Computed values

Within GGA-PBE, KBa3CuO4 in I4mm is found to have a net moment of 0.00 μB per atom.
NbBC in Cmcm, no. 63 was studied in r²SCAN, where its net moment equals 0.00 μB per atom.
Be3BN3 in P63/mmc, no. 194 was studied in r²SCAN, where its density equals 2.48 g/cm³, its energy above competing phases equals 178 meV/atom and its cohesive energy equals 5.65 eV/atom.
S2Cl2 in Fdd2 was studied in r²SCAN+D4, where its volume equals 29.8 Å³ per atom.
Within r²SCAN+D4, SbSCl7 in Fmm2, no. 42 is found to have an energy of formation of -0.63 eV per atom.
Within r²SCAN+U, K3Cu2Mn2F12 in P2, no. 3 is found to have a volume of 13.9 Å³ per atom.
La2ScMoO6 in R-3 was studied in r²SCAN, where its energy of formation equals -3.29 eV per atom.
PbSb2O6-type SrSb2O6 in P-31m was studied in r²SCAN, where its volume equals 14.5 Å³ per atom. In experiments on it, the volume is 14.35 Å³/atom (294 K, diffraction).
Ba3Ir(CN)3 in P-6, no. 174 was studied in r²SCAN, where its largest atomic moment equals 0.04 μB, its magnetisation equals 0.05 T, its size of the spin polarisation at Fermi level equals 28 % and its lead of parallel spins over the best other order equals 36 meV per magnetic atom.
NiC6I2 in R-3m was studied in r²SCAN+rVV10, where its density equals 4.10 g/cm³, its energy above competing phases equals 41 meV/atom, its cohesive energy equals 6.08 eV/atom and its states at Fermi level equals 0.10 per eV per atom.
Within r²SCAN+U, KNiO2 in P212121 is found to have a lead of parallel spins over the best other order of -175 meV per magnetic atom.
gamma-indium monoselenide in R3m, no. 160 was studied in G₀W₀@r²SCAN, where its least direct gap by G0W0 from r2SCAN equals 1.44 eV and its excess of the least direct gap over the band gap by G0W0 from r2SCAN equals 0.00 eV. When it is measured, the smallest direct gap is 1.35 eV (rhombohedral).
Zr5Sb3S in P63/mcm, no. 193 was studied in r²SCAN, where its energy of formation equals -1.06 eV per atom.
Within r²SCAN, Th2CBiN in Cmme, no. 67 is found to have a net moment of 0.00 μB per atom.
Within HSE06, CuReN2 in P-6m2, no. 187 is found to have a calculated band gap of 1.34 eV.
NiFe2O4 in Cmc21 was studied in r²SCAN+U, where its density equals 5.29 g/cm³. Experiment gives NiFe2O4 (trevorite, Fd-3m) a density of 5.37 g/cm³ (X-ray).